Calculated properties

Within DFT (PBE), PdNi$_{3}$Ge$_{4}$ in Pm is found to have a total DOS at the Fermi energy of 0.274 states/eV per atom.
Within rev-vdW-DF2, Cu$_{2}$Ge$_{2}$Se$_{3}$Te in Pm is found to have a DOS near E$_{F}$ (about ±0.2 eV) of 0.434 states/eV per atom.
Within revPBE, AlB$_{2}$ in P6/mmm is found to have a formation energy of 0.0 eV per atom. As measured, it has a formation enthalpy of -16 kcal/mol (298 K).
Within r2SCAN meta-GGA, Mn$_{2}$Ni$_{2}$Ir$_{2}$O$_{9}$ in P-3c1 is found to have a max. atomic spin moment m$_{s}$ of 3.960 Bohr magnetons.
Within DFT (PBE), CaF$_{2}$ in P4$_{2}$/mnm (biaxially strained by +3.6% in the (001) plane, cell otherwise fixed) (remark: without LO-TO splitting) is found to have a highest-frequency Γ mode without LO–TO splitting of 368 1/cm. In the lab, unstrained CaF2 (fluorite, Fm-3m) shows a highest zone-centre phonon of 320 cm⁻¹ (Raman spectroscopy).
Mn$_{2}$ZnS$_{3}$ in C2/m (Immm configuration) was studied in r2SCAN meta-GGA (remark: not the ground state), where its total magnetic moment per atom equals 1.6 μB per atom.
Within DFT (PBE), WVO$_{4}$ in Cmmm is found to have a total magnetic moment per atom of 0.4 μB per atom.
Within DFT (PBE), NaLiTaNbO$_{6}$ in C2 (remark: doubtful) is found to have a CBM effective mass of 3.17 m_e.
Within vdW-DF, AuH in P6$_{3}$mc (remark: doubtful) is found to have a frequency of the lowest Γ-point optical mode (negative values denote imaginary frequencies) of -29.32 1/cm.
InGaPAs in Cm (+3% biaxial strain parallel to (001)) was studied in PET-OMat-S (machine-learned potential), where its atomic volume equals 26 Å³ per atom.
Within DFT (PBE), Si$_{3}$TiO$_{8}$ in Cmmm (remark: doubtful) is found to have a m$_{h}$* (harmonic average over directions) of 1.333 m_e.
Within DFT (PBEsol), CdZnSSe in Pmm2 (ε = +3.6% along [010], all other strain components zero) is found to have a m$_{h}$* (harmonic average over directions) of 0.225 m_e, an elastic strain energy of 8.467 meV atom⁻¹ and a uniaxial stress (+ tensile, − compressive) of 3.389 GPa.
Within DFT (PBEsol), TiFeO$_{4}$ in C222 (uniaxial strain ε = +1.5% along [110]) is found to have a total magnetic moment per atom of 0.0 μB per atom.
Within PBE+D3(BJ), chalcopyrite AgAlSe$_{2}$ (-3% biaxial strain parallel to (110)) (remark: without LO-TO splitting) is found to have a highest-frequency Γ mode without LO–TO splitting of 378 1/cm.
Within r2SCAN meta-GGA, Sn$_{7}$Si in P3m1 (biaxially strained by +1.5% in the (10-10) plane, cell otherwise fixed) is found to have a computed bandgap energy of 0.0 eV.
Within DFT (PBEsol), Cd$_{2}$SSe in R3m (+0.5% biaxial strain parallel to (0001)) is found to have an atomic volume of 27 Å³ per atom.
W$_{3}$VS$_{7}$Se in P3m1 (biaxially strained by +2.4% in the (0001) plane, cell otherwise fixed) was studied in DFT-LDA, where its computed bandgap energy equals 0.0 eV.
Within DFT (PBE), Nd2SbO2 in I4/mmm (+2% biaxial strain in the (110) plane) (remark: doubtful: the cell may not be fully relaxed) is found to have an avg. in-plane stress (+ = tension) of 1.896 GPa.
Ga4SiO8 in C2/m (at 1.5 GPa) was studied in vdW-DF-C09, where its CBM effective mass equals 0.28 m_e.
B2 NbRu was studied in WC, where its DOS near E$_{F}$ (about ±0.2 eV) equals 1.521 states/eV per atom and its average band velocity magnitude at E$_{F}$ equals 3.212 10⁵ m/s.
CdAuAlS$_{4}$ in R3m was studied in DFT (PBEsol), where its ρ$_{calc}$ equals 5.295 g/cm^3, its average nearest-neighbor distance ⟨d$_{NN}$⟩ equals 2.433 Å, its lattice parameter along the a axis equals 3.962 Å, its lattice constant c equals 32.15 Å and its average distance from the S site to its first coordination shell equals 2.469 Å.
Co3InN in Pm-3m was studied in PET-OMat-S (machine-learned potential), where its atomic volume equals 11 Å³ per atom.
Within DFT (PBEsol), Zn$_{3}$O$_{4}$ in Fd-3m (-1.2% biaxial strain parallel to (111)) is found to have an atomic volume of 10 Å³ per atom.
MoW$_{3}$Te$_{8}$ in Pm (uniaxial strain ε = -3.6% along [100]) was studied in DFT-LDA (remark: doubtful: the cells may differ in a second way, such as a distortion that only some of them made, so their differences needn't come from the stated change), where its DOS near E$_{F}$ (about ±0.4 eV) equals 0.280 states/eV per atom.
Within DFT (PBE), TmNi4As2 in P42/mnm (remark: 4f levels left out) is found to have a computed E$_{g}$ sampled on the k-grid (possibly larger than the full-zone gap, set to 0 when less than 0.1 eV) of 0.00 eV.
Within PET-OMAD-S (machine-learned potential), SiSn in P-6m2 is found to have a bulk elastic modulus of 57 GPa.
Within SCAN, NbTa in Pm-3m is found to have a formation energy of 0.0 eV per atom.
Within DFT-LDA, an atomically thin sheet of MgMnBr$_{4}$ is found to have a total magnetic moment per atom of 0.8 μB per atom.
Within HSE06@PBE, BiSbO$_{4}$ in Cmmm (biaxially strained by +1.6% in the (001) plane, cell otherwise fixed) is found to have a computed bandgap energy of 1.9 eV.
An atomically thin sheet of TaMoS$_{4}$ was studied in DFT (PBEsol), where its workfunction equals 6.0 eV.
MnZr$_{2}$Al in Fm-3m was studied in rSCAN, where its total magnetic moment per atom equals 1.0 μB per atom.
Within DFT (PBE), La$_{3}$Ti$_{2}$N$_{3}$O$_{4}$ in I-4m2 (biaxially strained by -4.5% in the (001) plane, cell otherwise fixed) is found to have a computed smallest direct gap of 1.118 eV.